Computed values

Sb4Te2Se [#166]; r2SCAN+rVV10; volume per atom 31 Å^3/atom
M'-lutetium tantalate; r²SCAN; volume per atom 12 Å^3/atom; vs measured: volume = 11.92 Å³/atom (diffraction)
Tm4Ni3Ga [#25]; r²SCAN; volume per atom 20 Å^3/atom
YInSe2 [#166]; r²SCAN; volume per atom 29 Å^3/atom
Ir3Si2 [#164]; LDA; volume per atom 14 Å^3/atom
Fe8Co2Ge [#12]; r²SCAN; volume per atom 12 Å^3/atom
Pr2Sn3Bi [#65]; r²SCAN; volume per atom 30 Å^3/atom
Zn7Sn8BiAs16 [I-4]; HSEsol; volume per atom 26 Å^3/atom
Mg5Te4Se [#156]; r2SCAN+rVV10; volume per atom 32 Å^3/atom
ScCu2Zn [P63/mmc]; r²SCAN; volume per atom 15 Å^3/atom
Sc4S [#166]; r²SCAN; volume per atom 23 Å^3/atom
Cr3Ni12Zn [P4/mmm]; PBEsol; volume per atom 11 Å^3/atom
ZnNiPt2O6 [R3]; r²SCAN; volume per atom 11 Å^3/atom
SrNdAlO4 [#107]; r2SCAN+rVV10; volume per atom 12 Å^3/atom
Sc2Ni3P4 [Cmce]; r²SCAN; volume per atom 13 Å^3/atom
half-Heusler HfCoBi [#216]; r2SCAN+rVV10; volume per atom 19 Å^3/atom
chalcopyrite CuGaSe2 [I-42d]; r2SCAN+rVV10; volume per atom 22 Å^3/atom; vs measured: volume = 21.76 Å³/atom (293 K, diffraction)
Cu2SnSe2S [Cmc21]; r2SCAN+rVV10; volume per atom 22 Å^3/atom
CaSi2O5 [#2]; r2SCAN+rVV10; volume per atom 10 Å^3/atom; vs measured: CaSi2O5 (C2/c): volume = 10.00 Å³/atom (diffraction)
Tl2GeSe3 [#2]; r2SCAN+rVV10; volume per atom 29 Å^3/atom
Fe48Sn15Ge [Fmm2]; r²SCAN; volume per atom 14 Å^3/atom
La2AuSi3 [Fmmm]; r²SCAN; volume per atom 22 Å^3/atom
chalcopyrite lithium aluminum telluride; HSE06+D3; volume per atom 28 Å^3/atom
Sr2Pt2Cu [#71]; r²SCAN; volume per atom 23 Å^3/atom
germanium disulfide [#15]; r2SCAN+rVV10; volume per atom 23 Å^3/atom; vs measured: GeS2 (I-42d): volume = 22.88 Å³/atom (diffraction)
Hf16Zr16Ni [#123], spin-paired calculation; r²SCAN; volume per atom 23 Å^3/atom
Ag3AsS4 [P-43m]; r²SCAN; volume per atom 23 Å^3/atom; vs measured: Ag3AsS4 (Pmn21): volume = 22.33 Å³/atom (diffraction)
Ca7Ag16SnTe16 [P-3m1]; HSEsol; volume per atom 27 Å^3/atom
InSbO2 [#194]; r²SCAN; volume per atom 16 Å^3/atom
lutetium stannate [#227]; HSE06; volume per atom 12 Å^3/atom
CsCl-type LaIn [#221]; PBEsol; volume per atom 30 Å^3/atom
Hf2Ta2C3Cl [R3m], no spin; r²SCAN; volume per atom 15 Å^3/atom